First-principles data

DFT (r2SCAN) run on RuNi, (101) film, about 8 Å thick ({111} on the underlying cubic axes) finished: calculated bandgap = 0.00 eV
DFT (LDA) run on ZnTiMoO6 (space group Cm), (010) surface, 3.7 Å film finished: calculated bandgap = 2.82 eV
DFT-PBEsol run on ZrGa3 (space group I4/mmm), (100) surface plane, 5.9 Å thick film finished: calculated bandgap = 0.00 eV
hybrid DFT (HSE06) run on GST124 (space group R3m), 2D sheet, number of layers: 1 finished: calculated bandgap = 0.54 eV
PBE0@PBE run on Ga4AlAs5 (space group I-4) finished: calculated bandgap = 1.74 eV [observed: Al0.2Ga0.8As (alloy, F-43m): band gap = 1.76 eV (film, low temperature, -400 mV bias, photocurrent onset)]
PBE0@PBE run on yttrium niobate (space group P2/c), (001) surface plane, 10.5 Å thick film finished: calculated bandgap = 6.28 eV [observed: bulk YNbO4 (C2/c): band gap = 4.1 eV]
LAK run on cubic sodium sulfide, (111) surface plane, 3.8 Å thick film finished: calculated bandgap = 2.74 eV
HSE03 run on HfSiC2 (space group P3m1), (11-20) surface plane, 5.0 Å thick film finished: calculated bandgap = 0.00 eV
HSE06@PBE run on wurtzite GaSb (space group P63mc), (10-10) surface, 11.2 Å film finished: calculated bandgap = 0.91 eV [observed: GaSb (P63mc): band gap = 0.84 eV (nanostructure, monochromated valence EELS onset)]
HSE03 run on Ga4P3As (space group Amm2) finished: calculated bandgap = 1.86 eV [observed: GaP0.75As0.25 (alloy, F-43m): band gap = 2.12 eV (300 K, indirect, single-crystal epitaxial film, optical measurement)]
DFT-PBE run on η-AuSn4 (space group Ccce), (110) surface plane, 5.8 Å thick film finished: calculated bandgap = 0.00 eV
DFT-PBE run on Ba3In2O6 (space group I4/mmm), (101) surface plane, 8.2 Å thick film finished: calculated bandgap = 1.16 eV [observed: bulk Ba3In2O6 (tetragonal, I4/mmm): band gap = 2.8 eV (powder)]
PBE+D3(BJ) run on 2H-WSSe (space group P63mc), sheet, 2 layers finished: calculated bandgap = 1.01 eV [observed: WSSe (P3m1): optical gap = 1.84 eV (film, 1 layer, photoluminescence band centre)]
HSE03 run on Sn3PtS2Se6, sheet finished: calculated bandgap = 1.49 eV
HSE06@PBE run on SnSSe (space group Pm) finished: calculated bandgap = 1.42 eV [observed: SnSSe (alloy, P-3m1): band gap = 1.59 eV (nanostructure, diffuse reflectance)]
LDA (VWN) run on In2BrI (space group Amm2), 2D sheet, 2 layers thick finished: calculated bandgap = 1.39 eV
DFT-PBE run on GaSc2AlN4 (space group Pm) finished: calculated bandgap = 2.68 eV
HSE06@PBE run on 4H-cadmium iodide finished: calculated bandgap = 2.99 eV [observed: band gap = 3.2 eV (an indirect gap, at an unstated temperature, by optical absorption, on a single crystal)]
DFT (r2SCAN) run on VTaS4 (space group Cmmm) finished: calculated bandgap = 0.00 eV
HSEsol run on hexagonal tungsten disilicide, (11-20) surface plane, 5.3 Å thick film finished: calculated bandgap = 0.00 eV [observed: WSi2 (hexagonal, P6222): band gap = 0.4 eV (film, resistivity vs temperature)]
DFT-PBE run on IrSbTe (space group Pca21), (100) surface plane, 16.0 Å thick film finished: calculated bandgap = 0.25 eV
r2SCAN+rVV10 run on AgAuCu2In8 (space group P422) finished: calculated bandgap = 0.00 eV
hybrid DFT (HSE06) run on Ge2TeSe (space group Pm) (remark: doubtful) finished: calculated bandgap = 0.18 eV
AM05 run on alpha-molybdenum disilicide (space group I4/mmm), (100) surface plane, 8.0 Å thick film finished: calculated bandgap = 0.00 eV
HSEsol run on Ge3Si5 (space group Cm) finished: calculated bandgap = 1.04 eV
GW (G₀W₀@PBE) run on cubic diamond (carbon) finished: calculated bandgap = 5.44 eV [observed: band gap = 5.6 eV (diamond, 0 K)]
HSE06@PBE run on KMgAs (space group P4/nmm), (100) surface plane, 6.9 Å thick film finished: calculated bandgap = 1.12 eV
HSE06@PBE run on zinc-blende indium phosphide, (110) surface plane, 8.3 Å thick film finished: calculated bandgap = 1.93 eV [observed: bulk InP (sphalerite, F-43m): band gap = 1.35 eV (at Γ)]
HSE03 run on thallium bismuth telluride (space group R-3m), (10-10) surface plane, 5.3 Å thick film finished: calculated bandgap = 0.26 eV
hybrid DFT (HSE06) run on mercury sulfide (space group P63mc) finished: calculated bandgap = 0.47 eV [observed: HgS (α (cinnabar, hexagonal), P3121): band gap = 2.0 eV]
WC run on Pd4Pt2Si3 (space group Amm2) finished: calculated bandgap = 0.00 eV
DFT-PBEsol run on W4Re (space group R-3m), (0001) surface plane, 4.5 Å thick film finished: calculated bandgap = 0.00 eV